DFT results

PBEsol run on LaAuCdCu (F-43m), at 4 GPa finished: calculated E_gap = 0.00 eV
SevenNet-l3i5 (machine-learned potential) run on orthorhombic Fe4RbBaAs4 (No. 65) finished: incompressibility = 61 GPa
r2SCAN run on Cd3SnS2Te2 (P4/mmm), at 2 GPa finished: unit cell dimension a = 4.096 angstrom, unit cell dimension c = 11.76 angstrom, theoretical density = 6.527 g/cm^3, mean distance to the closest neighbouring atom = 2.835 angstrom, smallest first-neighbour distance of cadmium = 2.775 angstrom, longest Cd bond length in the first coordination shell = 3.105 angstrom
LDA run on tetragonal LuLaMgO4 (No. 107) finished: conduction-band effective mass = 0.56 m₀
HSE06 run on BiSbSe2Te (R3m) finished: calculated smallest direct gap = 0.685 eV; vs experimental value: BiSbSe2Te (tetradymite solid solution, R-3m): band gap = 0.3 eV (77 K, scanning tunneling spectroscopy)
r2SCAN run on tetragonal PbSnSr2O6 (No. 99) finished: calculated smallest direct gap = 1.034 eV
LDA run on orthorhombic magnesium titanium trioxide (MgTiO3) (No. 74) (remark: doubtful) finished: conduction-band effective mass = 0.82 m₀
PBEsol run on hexagonal cupric telluride (CuTe) (No. 194) finished: V/N = 24.1 A^3/atom; vs experimental value: CuTe (Pmmn): volume = 22.45 Å³/atom (diffraction)
PBEsol run on ScVSi2 (Pmc21), +4.5% uniaxial strain along [001] finished: V/N = 15.3 A^3/atom
PBE run on cubic Bi4Ni3Nd3 (No. 220) finished: V/N = 24.0 A^3/atom
r2SCAN run on GeSi3 (P-4m2), -4.5% biaxial strain in the (001) plane finished: V/N = 19.6 A^3/atom
PET-MAD-S 1.6 (machine-learned potential) run on orthorhombic ScGaBN3 (No. 38) (remark: doubtful: it includes the strain energy of another functional's geometry) finished: formation energy from the elements = -0.68 eV atom⁻¹
PET-OMat-S (machine-learned potential) run on cubic scandium (Sc) (No. 225) finished: incompressibility = 49 GPa; vs experimental value: Sc (α, close-packed hexagonal, P63/mmc): bulk modulus = 56.6 GPa (300 K)
r²SCAN+rVV10 run on monoclinic ZnMgO2 (No. 8), +3% [010] uniaxial strain finished: direction-averaged hole mass mh (harmonic mean) = 1.211 m₀
PBE run on monoclinic GaZnS2Cl (No. 10) finished: direction-averaged hole mass mh (harmonic mean) = 0.851 m₀
GLLB-SC run on trigonal TiZrHfPb3O9 (No. 156), biaxially strained by +2% in the (0001) plane, cell otherwise fixed finished: conduction-band effective mass = 0.69 m₀